{"compound": "SiCl3", "space_group": "R-3", "system": "at 1.5 GPa", "method": "HSEsol", "calculated band gap [eV]": 6.1}
{"compound": "Cl6CuNiRb2", "space_group": "P-3m1", "system": "(0001) plane strained biaxially by +1%", "method": "MGGAC", "calculated band gap [eV]": 0.0}
{"compound": "BaO8Pb5Zr", "space_group": "Immm", "method": "r2SCAN0", "calculated band gap [eV]": 2.6}
{"compound": "antiperovskite OSnSr3", "space_group": "Pm-3m", "system": "+1.5% [110]/[001] shear strain", "method": "N12", "calculated band gap [eV]": 0.0}
{"compound": "GaIn3SSe3", "space_group": "R3m", "system": "+2.4% [11-20]/[0001] shear strain", "method": "rev-vdW-DF2", "calculated band gap [eV]": 0.2}
{"compound": "HfRb4S4", "space_group": "I-42m", "system": "at p = 4 GPa", "method": "MS2", "calculated band gap [eV]": 3.3}
{"compound": "HfMg2N4Zr", "space_group": "P2/m", "method": "HSE06", "calculated band gap [eV]": 2.1}
{"compound": "CuAsN2", "space_group": "C2", "method": "PBEsol", "calculated band gap [eV]": 0.0}
{"compound": "Cu2Rb2STe", "space_group": "Amm2", "system": "+3% [010] uniaxial strain, lateral dimensions fixed", "method": "DD-RSH-CAM", "calculated band gap [eV]": 3.5}
{"compound": "Al2NiPt2Ru3", "space_group": "P4/mmm", "system": "+5.4% [001]/[110] shear strain", "method": "PBEsol", "calculated band gap [eV]": 0.0}
{"compound": "AlMnSn", "space_group": "P4/nmm", "system": "spiral magnetic structure, 90° turn angle", "method": "LDA", "calculated band gap [eV]": 0.0}
{"compound": "O4Rb3Tc", "space_group": "I-42m", "method": "HSE06", "calculated band gap [eV]": 2.3}
{"compound": "Al4CdIn2La", "space_group": "P4/mmm", "method": "MS2", "calculated band gap [eV]": 0.0}
{"compound": "OSc3Zn", "space_group": "Cmcm", "method": "vdW-DF2", "calculated band gap [eV]": 0.0}
{"compound": "AlAuTa2", "space_group": "I4/mmm", "method": "r2SCAN", "calculated band gap [eV]": 0.0}
{"compound": "W8Co", "space_group": "I4/mmm", "system": "on the lattice of V8Co", "method": "PBEsol", "calculated band gap [eV]": 0.0}
{"compound": "Ga2S2SeTeZn", "space_group": "P1", "system": "-0.8% [001] uniaxial strain", "method": "HSE06", "calculated band gap [eV]": 2.5}
{"compound": "P4TaTi3", "space_group": "C2", "system": "at p = 4 GPa", "method": "PBEsol", "calculated band gap [eV]": 0.0}
{"compound": "Ge3SnTe4", "space_group": "R-3m", "method": "HSE06", "calculated band gap [eV]": 0.2}
{"compound": "NbPd4Ta", "space_group": "Cmmm", "system": "(001) plane strained biaxially by +1%", "method": "HSEsol", "calculated band gap [eV]": 0.0}
{"compound": "CuInNi2", "space_group": "P4/mmm", "method": "LDA", "calculated band gap [eV]": 0.0}
{"compound": "BSb", "space_group": "P42/mnm", "system": "+2.4% shear strain between [110] and [001]", "method": "r2SCAN", "calculated band gap [eV]": 0.7}
{"compound": "BeHgSe4Si", "space_group": "I-4", "system": "at the lattice parameters of BeHgGeSe4", "method": "r2SCAN", "calculated band gap [eV]": 1.5}
{"compound": "AgMgPt4", "space_group": "F-43m", "method": "HISS", "calculated band gap [eV]": 0.0}
{"compound": "RbLiPbF6", "space_group": "P312", "method": "GW (G0W0 from PBEsol)", "calculated band gap [eV]": 7.2}
{"compound": "CN4Ta3W2", "space_group": "P3m1", "method": "rVV10", "calculated band gap [eV]": 0.0}
{"compound": "C2Ge3Pb5", "space_group": "R3m", "method": "HSE06", "calculated band gap [eV]": 0.0}
{"compound": "F3La", "space_group": "P63/mmc", "method": "AM05+U", "calculated band gap [eV]": 6.1, "measured": "F3La (P-3c1): band gap = 11.2 eV (at an unstated temperature)"}
{"compound": "Co2Pt5Zr", "space_group": "I4/mmm", "system": "AFM, alternating (110) planes", "method": "HSE12s", "calculated band gap [eV]": 0.0}
{"compound": "Ca2LaNbO6", "space_group": "C2/m", "system": "on the lattice of Sr2LaNbO6", "method": "GW (G0W0 from r2SCAN)", "calculated band gap [eV]": 4.6}
{"compound": "Fe6GeIn", "space_group": "P4/mmm", "system": "+4.5% [110]/[001] shear strain", "method": "PBEsol+DMFT", "calculated band gap [eV]": 0.0}
{"compound": "Al2SSe", "space_group": "P-3m1", "method": "rSCAN", "calculated band gap [eV]": 1.6}